Calculated properties

crystal & space group & case & theory & remark & highest zone-center phonon frequency [cm-1] & measured \\
\hline
zinc-blende InP & F-43m & -1.5% uniaxial strain along [110] & GGA-PBEsol & without LO-TO splitting & 299 & unstrained InP (zincblende, F-43m): highest zone-centre phonon = 308.2 cm⁻¹ (4.2 K, quoted from earlier work) \\
CdMgTe2 & #156 & -1.6% biaxial strain parallel to (0001) & GGA-PBEsol & without LO-TO splitting & 253 & - \\
Ag2AuCl3 & #164 & - & PET-OMat-S (machine-learned potential) & without LO-TO splitting & 177 & - \\
Ba2TiRuO6 & Fm-3m & - & MACE-MPA-0 (machine-learned potential) & without LO-TO splitting & 691 & - \\
Cd2ZnO3 & #187 & - & SevenNet-0 (machine-learned potential) & without LO-TO splitting & 457 & - \\
rhombohedral Bi & R-3m & - & GGA-PBE & without LO-TO splitting & 101 & highest zone-centre phonon = 98 cm⁻¹ (rhombohedral (A7), Raman) \\
cinnabar-type mercuric telluride & - & -0.5% biaxial strain parallel to (0001) & r²SCAN & without LO-TO splitting & 176 & HgTe (zinc blende, F-43m): highest zone-centre phonon = 116 cm⁻¹ (film, 1.5 K, resonant Raman scattering) \\
ScZnInO4 & #160 & - & MACE-MPA-0 (machine-learned potential) & without LO-TO splitting & 648 & - \\
CuAu-type InGaAs2 & - & - & DFT-LDA & without LO-TO splitting & 250 & - \\
YLu3Ni4Sb4 & #215 & P = 6 GPa & MACE-MPA-0 (machine-learned potential) & without LO-TO splitting & 230 & - \\
hcp iron & #194 & under uniaxial strain of +1.5% in the [11-20] direction & PET-OMAD-S (machine-learned potential) & without LO-TO splitting & 299 & - \\
MoTeBr & #216 & - & SevenNet-l3i5 (machine-learned potential) & without LO-TO splitting & 303 & - \\
cubic lead hafnate & - & - & GGA-PBEsol & doubtful; without LO-TO splitting & 568 & - \\
Al4P2AsSb & #25 & - & GFN1-xTB (tight binding) & without LO-TO splitting & 409 & - \\
HfTi2N3 & #71 & - & SevenNet-0 (machine-learned potential) & without LO-TO splitting & 500 & - \\
KLaSn2Te6 & #123 & - & PET-OMAD-S (machine-learned potential) & without LO-TO splitting & 141 & - \\